Computed values

According to DFT (r2SCAN), monoclinic SrZn2(AsO4)2 in P21/c, monoclinic has a magnetization M of 0.00 μB/atom.

At the hybrid DFT (HSE06) level, triclinic Rb2SnTe3 in P-1, triclinic shows a calculated band gap of 1.78 eV.

According to HSE06 (on a learned potential's structures, which DFT didn't relax again where its forces were small, with any size correction from that potential's own relaxations, and in HSE06's lattice), Ca6HfO8 in Cmmm has a HSE06-calculated migration energy E_m of Cu_i along the easiest route of 0.25 eV.

At the a learned potential, on a structure that the potential relaxed and DFT didn't level, Nb2GaB2 in P4/mbm shows a volume after relaxation with a machine-learning interatomic potential instead of DFT of 11.81 Å³ per atom, a MLFF formation energy E_form of the MLFF-optimised structure without DFT re-optimisation of -0.456 eV atom⁻¹ and a MLIP energy above competing phases (MLIP-relaxed structure, no DFT relaxation) of 265 meV atom⁻¹.

According to DFT (r2SCAN), rhombohedral Al17P18H3 in R3m, rhombohedral has a formation energy per atom of -0.64 eV atom⁻¹.

According to DFT (r2SCAN), the (101) surface plane of orthorhombic LaMnSi in Pnma, orthorhombic has a workfunction of 2.53 eV. As measured, LaMnSi (P4/nmm) has a work function of 3.2 eV.

According to DFT (r2SCAN), the (11-2) surface of Ca2HfSiO6 in P21/c has a surface formation energy of 1.40 J/m².

At the r²SCAN+U level, monoclinic Li2Al2VO5 in C2/m, monoclinic shows a magnetization M of 0.00 μB/atom.

According to a calculation of effective masses (r²SCAN on HSE06's structure, without spin-orbit coupling), monoclinic Zn3Al4O9 in C2/c, monoclinic has an electron density-of-states effective mass of 0.37 m₀, a density of states effective mass of holes m_dh of 5.33 m₀, an average effective mass of holes of 4.13 m₀, a smallest splitting between the lowest and next conduction bands near the conduction band minimum of 0.79 eV, an effective electron mass m_n* in the direction of lowest mass of 0.36 m₀ and a heaviest principal electron mass of 0.40 m₀.

At the DFT (r2SCAN) level, BaRh4Si3 in P4/mmm shows a formation energy per atom of -0.87 eV atom⁻¹.

According to DFT (r2SCAN), Ba2TiNbO6 in Fm-3m has a magnetization M of 0.00 μB/atom.

At the r²SCAN+rVV10 level, the (210) surface plane of cubic Ba2PbTiO6 in Fm-3m, cubic shows a surface formation energy of 1.23 J/m².